Task: estimate the SevenNet-l3i5 (machine-learned potential) result for NiPt2Fe [P2/m].
Answer: volume per atom 13.8 Å3/atom

Q: What does LDA give for ordered In0.5Al0.5Te [I-42d]?
A: The volume per atom is 30.4 Å3/atom.

Q: What does LDA give for Se [R-3m]?
A: The volume per atom is 23.5 Å3/atom.
In experiments on Se (P21/c), the volume is 30.28 Å³/atom (diffraction).

Task: estimate the PBEsol result for SnAgSb [P3m1] (-0.5% biaxial strain in the (0001) plane).
Answer: volume per atom 24.4 Å3/atom

Task: estimate the PBEsol result for InPd4Mn3 [I4/mmm] (at 8 GPa) (remark: not the ground state).
Answer: volume per atom 14.3 Å3/atom

Task: estimate the MS1 result for hcp Mn (at 10 GPa, started as hcp).
Answer: volume per atom 9.9 Å3/atom
In experiments on Mn (I-43m) at ambient pressure, the volume is 12.20 Å³/atom (diffraction).

Q: What does GFN1-xTB (tight binding) give for GeSi5 [P3m1] (-2.4% uniaxial strain along [11-20])?
A: The volume per atom is 22.1 Å3/atom.

Task: estimate the WC result for CdPb3Se4 [I4/mmm] (at 2 GPa).
Answer: volume per atom 26.6 Å3/atom

Task: estimate the PBEsol result for CrTiP [P-62m] (+0.8% biaxial strain in the (0001) plane).
Answer: volume per atom 12.5 Å3/atom
In experiments on unstrained CrTiP (P-62m), the volume is 12.96 Å³/atom (diffraction).

Q: What does GFN1-xTB (tight binding) give for In5AlN6 [P3m1]?
A: The volume per atom is 16.5 Å3/atom.

Q: What does MACE-MPA-0 (machine-learned potential) give for Ti4C2PSe [P-6m2]?
A: The volume per atom is 13.0 Å3/atom.

Q: What does r²SCAN+D3(BJ) give for Hf4O4TeS3 [Pmm2]?
A: The volume per atom is 14.2 Å3/atom.

Task: estimate the r²SCAN+D3(BJ) result for SiSeS [Pbcm] (Pbcm order with 33% unlike pairs).
Answer: volume per atom 26.0 Å3/atom

Q: What does PET-MAD-S 1.6+D3(BJ) (machine-learned potential) give for ULa6O12 [R-3] (+0.5% biaxial strain in the (0001) plane)?
A: The volume per atom is 16.4 Å3/atom.
In the lab, unstrained ULa6O12 (R-3) shows a volume of 16.62 Å³/atom (diffraction).

Task: estimate the HISS result for Pb4Po3Te [Pm-3m].
Answer: volume per atom 35.9 Å3/atom

Task: estimate the MACE-MPA-0 (machine-learned potential) result for GeC2N4 [Pn-3m].
Answer: volume per atom 24.2 Å3/atom